Simulation summary

compound & space group & theory & elastic shear modulus [GPa] & Young's modulus [GPa] & lab value \\
\hline
MnTiSe₄ & P2/m & r2SCAN+rVV10 & 20 & 49 & - \\
Ca₇CuV₈O₁₆ & C2/m & r2SCAN+U & 80 & 204 & - \\
Zr₂V₆Sb₉ & P4/nmm & PBEsol & 62 & 156 & - \\
θ-Al₂O₃ & - & r2SCAN+rVV10 & 114 & 288 & Al2O3 (R-3c): Young's modulus = 379 GPa (ceramic, 99.5% alumina); Al2O3 (phase not stated): shear modulus = 152 GPa (ceramic, 298 K, 99.5% purity) \\
CaSc₂O & R3̄m & r2SCAN & 28 & 72 & - \\
V₂CAs & P6₃/mmc & r2SCAN & 130 & 324 & - \\
CaCuP & P6₃/mmc & r2SCAN+rVV10 & 59 & 143 & - \\
Al₂S₃ & Cc & r2SCAN+rVV10 & 28 & 68 & - \\
Sc₃CS₂ & Immm & r2SCAN & 87 & 210 & - \\
Sr₃ZnTa₂O₉ & P3̄m1 & r2SCAN & 71 & 187 & - \\
Li4Cr3Ti3V2O16 & P1 & r2SCAN & 75 & 190 & - \\
Ag₃SiTe₄ & I4̄2m & r2SCAN+rVV10 & 9 & 25 & - \\
K₃BiO₄ & P1̄ & r2SCAN & 18 & 47 & - \\
β-V2O5 & P21/m & r2SCAN+D4 & 44 & 106 & - \\
C14 ZrFe₂ & - & r2SCAN & 82 & 205 & ZrFe2 (C15 Laves, Fd-3m): shear modulus = 75.6 GPa (polycrystal, corrected for porosity, ultrasonic pulse-echo); ZrFe2 (Fd-3m): Young's modulus = 186 GPa (polycrystal, sound velocities) \\
LiNi6Ga6 & P6/mmm & r2SCAN & 71 & 181 & - \\